DFT results

compound & symmetry & method & remark & enthalpy of formation [eV atom⁻¹] & measured \\
\hline
GeBi₂Te₄ & R3̄m, #166 & PET-OMat-S (machine-learned potential) & doubtful: it includes the strain energy of another functional's geometry & -0.18 & formation enthalpy -149.8 kJ/mol (powder, 298 K, EMF of concentration cells) \\
HfNi₂Si₂ & I4/mmm, #139 & PBE & - & -0.75 & - \\
Cu2Sb-type diiron arsenide & - & PET-OMat-S (machine-learned potential) & - & -0.07 & - \\
cubic tricesium hexafluoroaluminate & - & SevenNet-l3i5 (machine-learned potential) & - & -3.19 & - \\
NbNO & I4₁md, #109 & PBEsol & doubtful: it includes the strain energy of another functional's geometry & -1.81 & - \\
ordered ZnSn₀.₅Si₀.₂₅Ge₀.₂₅N₂ & P1, #1 & PET-MAD-S 1.6 (machine-learned potential) & - & -0.40 & - \\
PtCuAl₃ & P3m1, #156 & PBEsol & doubtful: it includes the strain energy of another functional's geometry & -0.59 & - \\
orthorhombic Ni₃Sn₂ & - & PW91 & doubtful: it includes the strain energy of another functional's geometry & -0.18 & Ni3Sn2 (phase not stated): formation enthalpy -157 kJ/mol (298 K) \\